Simulation summary

| Formula | Space group | System | Functional | Remark | Result | lab value |
|---|---|---|---|---|---|---|
| SrMg2Sb2O8 | No. 148 | under biaxial strain of +1.5% in the (0001) plane | DFT (PBEsol) | - | hole mass (harmonic mean over directions) 2.709 m_e; energy relative to the unstrained cell 2.972 meV/atom; mean in-plane stress, positive in tension 2.497 GPa | - |
| TaAg3 | No. 187 | - | DFT (r2SCAN) | - | elastic Debye temperature 230.7 K | - |
| Zn7CuO8 | No. 123 | - | r2SCAN+rVV10 | - | formation energy -1.46 eV per atom | - |
| CaLaAuGa | No. 129 | - | DFT (PBEsol) | - | density of states within about 0.4 eV of the Fermi level 0.757 states/eV per atom | - |
| Cd3Hg5O8 | P1 | at 2 GPa | rev-vdW-DF2 | - | electron effective mass 1.83 electron masses | - |
| K3Ag2AuAs2 | C2/m | - | DFT (r2SCAN) | - | volume 27.5 Å³ per atom | - |
| ordered Cd0.5Hg0.5S0.5Se0.5 | No. 17 | - | DFT (PBEsol) | - | energy relative to the Pmm2 order -0.003 meV/atom | - |
| 4H-ZnSe | P63mc | started as P63mc (form 2) | DFT-LDA | doubtful: it includes the strain energy of another functional's geometry | formation energy -0.64 eV per atom | ZnSe (F-43m): formation enthalpy -163.2 kJ/mol (298 K) |
| MnNi2In3 | P4/mmm | at 6 GPa | hybrid DFT (HSE06) | - | theoretical band gap 0.00 eV | - |
| MgBi2O6 | P42/mnm | -1% biaxial strain in the (001) plane | r2SCANh | - | theoretical smallest direct gap 0.840 eV; median energy of the optical transitions 6.367 eV | MgBi2O6 (P42/mnm): band gap 1.8 eV (approximate, n-type conducting) |
| ZnAl2B6 | No. 191 | cell parameters taken from MgAl2B6 | DFT (PBEsol) | - | theoretical band gap 0.00 eV | - |
| Ba3Ni2Ge4O14 | No. 5 | - | PBE+U | - | volume 14.9 Å³ per atom | - |
| delafossite AgInO2 | No. 166 | - | PET-OMAD-S+D3(BJ) (machine-learned potential) | - | volume 14.4 Å³ per atom | volume 14.63 Å³/atom (diffraction) |
| TaRe3S5Te3 | No. 156 | - | r2SCAN+D3(BJ) | - | density of states within about 0.4 eV of the Fermi level 0.692 states/eV per atom | - |
| BaBiLiSSe2 | No. 63 | - | SevenNet-l3i5+D3(BJ) (machine-learned potential) | - | formation energy -1.29 eV per atom | - |
| Pt2Cu7 | No. 71 | - | optB86b-vdW | - | density of states within about 0.2 eV of the Fermi level 0.460 states/eV per atom | - |
| In2F3 | No. 12 | - | WC | doubtful: it includes the strain energy of another functional's geometry | formation energy -1.97 eV per atom | - |
| In2Al2As3Sb | Fmm2 | - | DFT (r2SCAN) | - | theoretical band gap 0.91 eV | - |
| MnFe4Co3 | No. 25 | - | HSEsol | doubtful: it relaxed to a cell whose proportions differ from the given one's by over 8% | magnetic moment 2.58 μB per atom | - |
| ScIrCoGe | No. 216 | cell parameters taken from ScIrCoSn | DFT (r2SCAN) | - | density of states within about 0.2 eV of the Fermi level 0.364 states/eV per atom; mean Fermi velocity 4.900 10⁵ m/s; spin polarisation near the Fermi level 56.59 %; shear modulus (Hill average) 35.88 GPa; Young's modulus (Hill average) 95.96 GPa; elastic constant C11 140.8 GPa | - |
| ordered Cs0.5Rb0.5CaSb | No. 99 | - | r2SCAN+D3(BJ) | doubtful: it includes the strain energy of another functional's geometry | formation energy -1.01 eV per atom | - |
| AgAlGeS4 | No. 5 | - | DFT (PBEsol) | doubtful: it relaxed to a cell whose proportions differ from the given one's by over 8% | electron effective mass 0.82 electron masses | - |
| CoAu2Ga2 | P3m1 | - | DFT (r2SCAN) | doubtful | shear modulus (Hill average) 24.90 GPa; Young's modulus (Hill average) 69.18 GPa; elastic constant C11 145.9 GPa; elastic constant C12 103.1 GPa; elastic constant C13 66.34 GPa; elastic constant C33 172.9 GPa | - |
| Ga6AsP5 | C222 | +0.8% uniaxial strain along [010] | DFT (r2SCAN) | - | longest distance from Ga to its first shell of neighbours 2.429 Å; mean transverse strain -0.240 % | - |
| AlP5N5As | No. 187 | - | DFT-LDA | doubtful: it includes the strain energy of another functional's geometry | formation energy 0.81 eV per atom | - |
| Sb8S9 | No. 166 | - | mTASK | - | theoretical band gap 0.00 eV | - |
| Ga2Al3AsSb4 | Cm | +2% uniaxial strain along [010], other dimensions held | mBJ | doubtful | electron effective mass 0.19 electron masses | - |
| F | No. 64 | under an applied pressure of 8 GPa | DFT-LDA | - | theoretical band gap 2.57 eV | - |
| UCr4C4 | No. 87 | - | DFT (r2SCAN) | - | volume 10.5 Å³ per atom | - |
| Sr2Nb2O7 | No. 12 | - | DFT (r2SCAN) | - | bulk modulus 81 GPa | - |
| Pb4SnSTe4 | No. 139 | -0.8% [001] uniaxial strain | hybrid DFT (HSE06) | - | theoretical band gap 0.65 eV | - |
| Pb4H6Cl10Si4 | No. 2 | under an applied pressure of 4.5 GPa | DFT-LDA | - | theoretical band gap 1.47 eV | - |